Q: What does vdW-DF-cx give for ZB indium(III) phosphide (under biaxial strain of +1.2% in the (110) plane)?
A: The V/N is 26.5 Å^3/atom.
Experiment gives unstrained InP (F-43m) a volume of 25.41 Å³/atom (diffraction).

Task: estimate the LDA result for zinc-blende carborundum.
Answer: V/N 10.1 Å^3/atom
Measurements on it find a volume of 10.35 Å³/atom (diffraction).

Q: What does GGA-PBE give for rock-salt calcium monoselenide (+0.75% [110] uniaxial strain)?
A: The V/N is 26.6 Å^3/atom.

Task: estimate the PET-MAD-S 1.6 (machine-learned potential) result for Pb2AlNbO6 (space group #123).
Answer: V/N 12.2 Å^3/atom

Q: What does EAM (force field) give for Fe2CoPtNi8 (space group #38) (-2.4% [001] uniaxial strain)?
A: The V/N is 11.0 Å^3/atom.

Q: What does GGA-PBEsol give for SnO2 (stannic oxide) (space group #152) (under biaxial strain of -0.5% in the (10-10) plane)?
A: The V/N is 16.8 Å^3/atom.
Measurements on unstrained SnO2 (P42/mnm) find a volume of 11.92 Å³/atom (diffraction).

Task: estimate the PET-OMat-S (machine-learned potential) result for Hg2SSe (space group #31).
Answer: V/N 28.9 Å^3/atom

Task: estimate the GFN1-xTB (tight binding) result for Ge3Sn (space group P-4m2).
Answer: V/N 26.1 Å^3/atom

Q: What does LDA give for Zn2SeTe (space group Pmc21) (Pm order with 67% unlike pairs)?
A: The V/N is 24.5 Å^3/atom.

Q: What does LDA give for Sn2CGe (space group #115) (under 1.5 GPa)?
A: The V/N is 20.3 Å^3/atom.

Q: What does PBE+D3(BJ) give for β-ReCl4 (space group P2/c)?
A: The V/N is 24.0 Å^3/atom.

Task: estimate the MACE-MPA-0 (machine-learned potential) result for BaAl2 (space group Fd-3m).
Answer: V/N 25.9 Å^3/atom

Q: What does GGA-PBE give for MoCd3 (space group Pm-3m)?
A: The V/N is 19.2 Å^3/atom.

Task: estimate the GGA-PBEsol result for TiSi (titanium monosilicide) (space group #65).
Answer: V/N 14.1 Å^3/atom

Q: What does EAM (force field) give for Fe3PdNi2 (space group C2/m) (-2% biaxial strain in the (001) plane)?
A: The V/N is 11.8 Å^3/atom.

Task: estimate the SevenNet-0 (machine-learned potential) result for TaNb3Se8 (space group #10).
Answer: V/N 23.5 Å^3/atom

Q: What does EAM (force field) give for Co2NiAl (space group #139)?
A: The V/N is 12.3 Å^3/atom.

Task: estimate the r²SCAN result for L12 AuCu3 (space group Pm-3m).
Answer: V/N 13.1 Å^3/atom
Measurements on it find a volume of 13.08 Å³/atom (diffraction).

Task: estimate the LDA result for SrCu2Sb2 (space group P-4m2).
Answer: V/N 22.9 Å^3/atom

Q: What does EAM (force field) give for WMo3 (space group #10) (-2.4% [001] uniaxial strain)?
A: The V/N is 15.6 Å^3/atom.

Q: What does MACE-MPA-0 (machine-learned potential) give for LuYAl2O6 (space group #123) (under 20 GPa)?
A: The V/N is 9.2 Å^3/atom.

Task: estimate the GGA-PBEsol result for LaOs3Si2 (space group #191).
Answer: V/N 16.6 Å^3/atom

Task: estimate the SevenNet-l3i5 (machine-learned potential) result for α-tungstic oxide (space group #129) (under biaxial strain of -1% in the (110) plane).
Answer: V/N 14.2 Å^3/atom
In the lab, unstrained WO3 (P4/nmm) shows a volume of 13.83 Å³/atom (diffraction).

Task: estimate the MACE-MPA-0 (machine-learned potential) result for Mg3Y2As4 (space group #215) (under biaxial strain of +1.5% in the (001) plane).
Answer: V/N 29.9 Å^3/atom

Task: estimate the MACE-MPA-0 (machine-learned potential) result for CoNi2Ge6 (space group #139) (under biaxial strain of -0.5% in the (001) plane).
Answer: V/N 15.7 Å^3/atom

Task: estimate the SevenNet-l3i5 (machine-learned potential) result for Sc2InGaO6 (space group #164) (-1.5% [0001] uniaxial strain).
Answer: V/N 12.5 Å^3/atom

Q: What does MACE-MPA-0 (machine-learned potential) give for CdZnGe2O6 (space group #146)?
A: The V/N is 11.1 Å^3/atom.

Q: What does PET-OMAD-S (machine-learned potential) give for La2NP (space group R-3m) (+1% biaxial strain in the (0001) plane)?
A: The V/N is 22.4 Å^3/atom.

Task: estimate the GGA-PBEsol result for WS2 (tungsten disulphide) (space group #136).
Answer: V/N 18.0 Å^3/atom
Experimentally, WS2 (R3m) has a volume of 17.74 Å³/atom (diffraction).

Q: What does GGA-PBE give for Nd2Pr2Cr2As5 (space group #164)?
A: The V/N is 24.8 Å^3/atom.

Q: What does PET-MAD-S 1.6 (machine-learned potential) give for GeSi7 (space group #115)?
A: The V/N is 20.5 Å^3/atom.

Q: What does PET-OMat-S (machine-learned potential) give for Ni3Cu3Sn2 (space group #25) (under biaxial strain of +3% in the (100) plane)?
A: The V/N is 14.0 Å^3/atom.